formula & symmetry & system & observed & theory & remark & result \\
\hline
HgGaTe2 & I4/mcm & - & HgGaTe2 (tetragonal): density = 7.3 g/cm³ & r²SCAN & - & density 7.444 g/cm³; mean distance to the nearest neighbour 2.841 Å; lattice constant a 8.291 Å; lattice constant c 6.822 Å; mean distance from the Hg site to its 10 nearest neighbours 3.489 Å \\
In$_{6}$BAs$_{7}$ & R3m & - & - & PET-MAD-S 1.6 (machine-learned potential) & - & shear modulus (Hill average) 23.83 GPa; Young's modulus (Hill average) 62.91 GPa; elastic constant C11 85.23 GPa; elastic constant C12 46.38 GPa; elastic constant C13 34.75 GPa; elastic constant C33 125.8 GPa \\
chalcopyrite zinc germanium diphosphide & I-42d & -1% biaxial strain in the (110) plane & - & vdW-DF2 & - & mean electron effective mass 0.05 electron masses \\
NiPtIr$_{6}$ & P4/nmm & - & - & r²SCAN & - & net magnetic moment 0.3 μB per atom \\
Hf$_{2}$Zr$_{2}$Se$_{7}$Te & Cm & at 3 GPa & - & rVV10 & - & volume 25 Å³ per atom \\
C40 CrSi2 & P6222 & +2% uniaxial strain along [11-20] & unstrained CrSi2 (P6422): volume = 12.02 Å³/atom (diffraction) & GGA-PBEsol & - & volume 12 Å³ per atom \\
Y$_{6}$As$_{2}$SbBi$_{3}$ & C2/m & - & - & AM05 & doubtful: it includes the strain energy of another functional's geometry & formation energy -1.2 eV per atom \\
Zr4WN4 & I4/m & - & - & GGA-PBEsol & - & volume 12 Å³ per atom \\
AuSe$_{2}$Br$_{6}$ & P-1 & at 3 GPa & - & MS-B86bl & - & density of states within about 0.2 eV of the Fermi level 0.299 states/eV per atom \\
Cu$_{4}$Sb$_{4}$Se$_{3}$STe$_{4}$ & Pm & -2% biaxial strain in the (001) plane & - & r2SCANh & - & calculated band gap 1.0 eV \\
HfZrS$_{3}$Se & Cm & - & - & r2SCAN+D3(BJ) & - & lattice constant a 13.50 Å; lattice constant b 3.676 Å; lattice constant c 6.360 Å; density 5.303 g/cm³; mean distance to the nearest neighbour 2.558 Å; β of the conventional cell 118.1 ° \\
Fe$_{2}$Si (diiron silicide) & P-62m & - & - & WC & - & density of states within about 0.2 eV of the Fermi level 0.680 states/eV per atom; spin polarisation near the Fermi level -51.97 %; largest spin moment on one atom 2.131 μB \\
Ru$_{6}$CuRhAl$_{16}$ & C2/m & +3% biaxial strain in the (001) plane & - & GGA-PBEsol & - & volume 14 Å³ per atom \\
Cs$_{3}$SeO$_{4}$F & I4/mcm & - & - & SevenNet-0 (machine-learned potential) & - & elastic constant C44 12.20 GPa; Poisson's ratio (Hill average) 0.291; longitudinal speed of sound in a polycrystal 2.749 km/s; transverse speed of sound in a polycrystal 1.492 km/s; elastic Debye temperature 172.6 K \\
Nb$_{2}$W$_{3}$S$_{2}$Se$_{8}$ & P3m1 & - & - & rev-vdW-DF2 & - & calculated band gap 0.0 eV \\
PbBi$_{2}$O$_{6}$ & P-31m & on the lattice of CaBi2O6 & unstrained PbBi2O6 (PbSb2O6 type, P-31m): optical gap = 1.92 eV (diffuse reflectance) & LDA & - & calculated band gap 0.3 eV \\
TiNb & Pmmn & - & TiNb (alloy, Im-3m): Debye temperature = 236 K (calorimetric, low-temperature specific heat); Ti0.5Nb0.5 (alloy, Im-3m): Young's modulus = 85 GPa (polycrystal, annealed 800 °C and water quenched) & PET-OMat-S (machine-learned potential) & - & shear modulus (Hill average) 13.51 GPa; Young's modulus (Hill average) 39.06 GPa; Poisson's ratio (Hill average) 0.446; longitudinal speed of sound in a polycrystal 4.591 km/s; transverse speed of sound in a polycrystal 1.431 km/s; elastic Debye temperature 186.1 K \\
HfSe$_{2}$ (hafnium(IV) selenide) & Pa-3 & - & - & r2SCAN+D3(BJ) & - & shear modulus (Hill average) 39.97 GPa; Young's modulus (Hill average) 105.7 GPa; energy relative to the Pnma structure 46.68 meV/atom; Poisson's ratio (Hill average) 0.322; longitudinal speed of sound in a polycrystal 4.365 km/s \\
Ta$_{4}$AuC$_{2}$Bi & P-6m2 & - & - & MS-PBEl & - & density of states within about 0.2 eV of the Fermi level 0.342 states/eV per atom \\
ordered GaTe$_{0.5}$Se$_{0.5}$ & P3m1 & - & - & PET-OMat-S+D3(BJ) (machine-learned potential) & - & formation energy -0.4 eV per atom \\
Sr2NiO4 & I4/mmm & spins alternating (001) planes & - & GGA-PBEsol & - & volume 13 Å³ per atom \\
ZrPt$_{5}$Cu$_{2}$ & I4/mmm & - & - & HSE & - & formation energy -0.7 eV per atom \\
Ir7Al3 & C2/m & +2% biaxial strain in the (010) plane & - & MS-PBEl & - & density of states within about 0.2 eV of the Fermi level 0.603 states/eV per atom \\
RuS$_{2}$ (ruthenium(IV) sulfide) & P4$_{2}$/mnm & - & - & OFR2 & - & density of states within about 0.2 eV of the Fermi level 0.382 states/eV per atom \\
C$_{6}$H$_{4}$ClN$_{3}$ & P-1 & at 0.5 GPa & C6H4ClN3 (P-1) at ambient pressure: volume = 10.63 Å³/atom (100 K, diffraction) & r2SCAN+D3(BJ) & - & volume 10 Å³ per atom \\
C$_{4}$H$_{5}$N$_{3}$O$_{2}$ & P1 & - & a = 3.898, b = 5.723, c = 6.267 Å (single crystal, 104.8 K, single-crystal X-ray diffraction, on the paper's own axes) & r2SCAN+D3(BJ) & doubtful: two programs disagree under rVV10 & lattice constant a 3.916 Å \\
InAlO$_{3}$ & Pm-3m & - & - & SevenNet-0 (machine-learned potential) & without LO-TO splitting & highest zone-center phonon frequency 732 cm⁻¹ \\
orthorhombic Co$_{4}$Ir$_{2}$MoW & Amm2 & under biaxial strain of -0.5% in the (001) plane & - & PBEsol+DMFT & - & largest lasting moment of a d shell in the paramagnet 0.309 μB; largest instantaneous moment of a d shell 1.760 μB; mass enhancement of the quasiparticles 1.458 \\
TaCl$_{3}$Br & C2/m & - & - & M06-SX & - & calculated smallest direct gap 2.464 eV \\
InTe$_{2}$ & P6$_{3}$/mmc & - & - & rVV10 & - & formation energy 0.0 eV per atom \\
WPt$_{2}$SSe$_{5}$ & P3m1 & - & - & r2SCAN+rVV10 & - & density 8.668 g/cm³; mean distance to the nearest neighbour 2.500 Å; lattice constant a 3.584 Å; lattice constant c 17.24 Å; mean distance from the W site to its 6 nearest neighbours 2.579 Å \\
ScBN$_{2}$ & C2/m & -2% uniaxial strain along [100] & - & rev-vdW-DF2 & - & calculated band gap 0.0 eV \\